We ran DFT (r2SCAN) on Sb<sub>3</sub>AsSe<sub>3</sub> (space group R3m) and found that its V/N is 33.7 Å³/atom.
When Heusler Fe<sub>2</sub>MnSi is calculated with DFT (LDA), the magnetic moment is 0.75 μ_B/atom. In the lab, it shows a saturation moment per atom of 0.44 μB (L2_1).
When Cu<sub>4</sub>Ni<sub>3</sub> (space group I4/mmm) (at 16 gigapascals) is calculated with DFT (r2SCAN), the magnetic moment is 0.13 μ_B/atom.
We ran DFT-PBEsol on lead fluorosilicate (PbSiF<sub>6</sub>) (space group R-3) (ε<sub>biax</sub> = -0.5% in the (10-10) plane) and found that its V/N is 13.2 Å³/atom.
When NaAg3I4 (space group P-43m) (-0.75% biaxial strain in the (001) plane) is calculated with GFN1-xTB (tight binding), the V/N is 36.8 Å³/atom.
We ran PBE+D3(BJ) on VSe2 (space group P-3m1) (+4.5% shear strain between [11-20] and [1-100]) and found that its average distance from each atom to its closest neighbor is 2.453 Å, its smallest first-neighbour distance of selenium is 2.453 Å and its maximum first-shell Se–neighbour separation r<sub>max</sub> is 2.490 Å.
We ran PET-OMat-S (machine-learned potential) on ZrTi2N3 (space group P-3m1) (at 5 GPa) (remark: without LO-TO splitting) and found that its top zone-centre optical mode is 571 1/cm.
We ran DFT-PBEsol on rock-salt SnS (space group Fm-3m) and found that its V/N is 23.5 Å³/atom. Experimentally, it has a volume of 24.39 Å³/atom (diffraction).
When Mg<sub>3</sub>MnSeTe<sub>3</sub> (space group Amm2) (at 4 gigapascals) is calculated with DFT-PBEsol, the magnetic moment is 0.62 μ_B/atom.
We ran DFT-PBEsol on Ti<sub>2</sub>SrPbO<sub>6</sub> (space group Amm2) (using the BaSrTi<sub>2</sub>O<sub>6</sub> cell parameters) (remark: without LO-TO splitting) and found that its top zone-centre optical mode is 699 1/cm.
When cubic WCdSr<sub>2</sub>O<sub>6</sub> (at 2 gigapascals) is calculated with DFT-PBE (remark: doubtful), the hole eff. mass (directional harmonic avg.) is 0.624 m₀.
We ran DFT-PBE on Al<sub>2</sub>LuLaO<sub>6</sub> (space group I-42m) (uniaxially strained by +2% along [110], zero transverse strain) and found that its strain energy E<sub>s</sub> is 3.731 meV atom⁻¹ and its stress along the uniaxial loading direction (positive for tension) is 5.428 GPa.
We ran WC on FeNi2Se4 (space group Fd-3m) (on the lattice of FeNi2S4) and found that its electronic density of states near the Fermi level (within about 0.4 eV) is 0.421 states/eV per atom.
We ran PBE+D3(BJ) on W<sub>2</sub>SeTe<sub>3</sub> (space group P3m1) and found that its heat of formation is -0.17 eV/atom.
When FeNi<sub>3</sub> (space group R-3m) (ε<sub>biax</sub> = +3% in the (0001) plane) is calculated with EAM (force field), the V/N is 11.2 Å³/atom. As measured, unstrained FeNi3 (Pm-3m) has a volume of 11.14 Å³/atom (diffraction).
When GeSi<sub>4</sub>C<sub>5</sub> (space group R3m) (at 10 gigapascals) is calculated with SevenNet-l3i5 (machine-learned potential) (remark: doubtful: it relaxed to a cell whose proportions differ from the given one's by over 8%), the V/N is 10.8 Å³/atom.
We ran PBE0 on InScLu<sub>2</sub>N<sub>4</sub> (space group I-4m2) and found that its calculated bandgap energy is 2.48 eV.
We ran DFT (LDA) on Nb<sub>2</sub>SnS<sub>6</sub> (space group P-3m1) and found that its electronic density of states near the Fermi level (within about 0.2 eV) is 0.468 states/eV per atom.
When arsenic triselenide (As<sub>2</sub>Se<sub>3</sub>) (space group C2/m) (uniaxially strained by -2% along [001]) is calculated with PBE+D3(BJ), the maximum first-shell As–neighbour separation r<sub>max</sub> is 2.763 Å and the mean lateral strain ε<sub>lat</sub> is 0.509 %.
We ran DFT-PBEsol on ZnMg<sub>3</sub>Se<sub>4</sub> (space group P-43m) and found that its elastic stiffness c44 is 24.59 GPa, its ν (Hill average) is 0.349, its speed of sound (longitudinal, polycrystalline) is 4.452 km/s, its polycrystalline transverse sound velocity is 2.145 km/s and its Debye characteristic temperature from elastic data is 244.9 K.
When Ni<sub>2</sub>Fe<sub>2</sub>N (space group P4/mmm) is calculated with DFT-PBE, the V/N is 10.7 Å³/atom.
We ran MACE-MPA-0 (machine-learned potential) on LiZnN (space group F-43m) and found that its bulk elastic modulus is 121 GPa.
We ran DFT-PBE on SnGe<sub>4</sub>O<sub>5</sub> (space group I4/mmm) and found that its V/N is 18.2 Å³/atom.
When TiZrSe<sub>4</sub> (space group P2/c) is calculated with PET-OMat-S (machine-learned potential), the V/N is 25.7 Å³/atom. Measurements on TiZrSe4 (P2/m) find a volume of 23.13 Å³/atom (diffraction).
When Al<sub>3</sub>Pt (space group P2/m) is calculated with DFT-PBE, the avg. 1NN shell distance (Al site) is 3.023 Å.
When a sheet of GeSb2Se2Te2 is calculated with DFT-PBE (remark: doubtful), the electron affinity (EA) is 5.04 eV.
When cadmium sulfide (CdS) (space group P6<sub>3</sub>mc) is calculated with hybrid DFT (HSE06), the calculated bandgap energy is 2.22 eV. Measurements on CdS (hexagonal (greenockite)) find a band gap of 2.42 eV (direct).
When molybdenum mononitride (MoN) (space group P6<sub>3</sub>/mmc) (ε<sub>biax</sub> = +1% in the (0001) plane) is calculated with rSCAN, the Fermi-level density of states is 0.356 states/eV per atom.
We ran DFT-PBEsol on SnSi<sub>3</sub>O<sub>8</sub> (space group P1) (remark: doubtful) and found that its hole eff. mass (directional harmonic avg.) is 3.348 m₀.
We ran HSEsol on Lu<sub>2</sub>La<sub>2</sub>N<sub>3</sub>F<sub>3</sub> (space group Pm) (ε<sub>biax</sub> = -1% in the (001) plane) and found that its calculated bandgap energy is 2.17 eV.
When CdZn5Se6 (space group P3m1) is calculated with PET-OMAD-S (machine-learned potential), the bulk elastic modulus is 59 GPa.
When SiGe (space group P-6m2) is calculated with GFN1-xTB (tight binding) (remark: without LO-TO splitting), the top zone-centre optical mode is 435 1/cm. As measured, Si0.5Ge0.5 (diamond-type random alloy, Fd-3m) has a highest zone-centre phonon of 490 cm⁻¹ (film, 300 K, Raman scattering).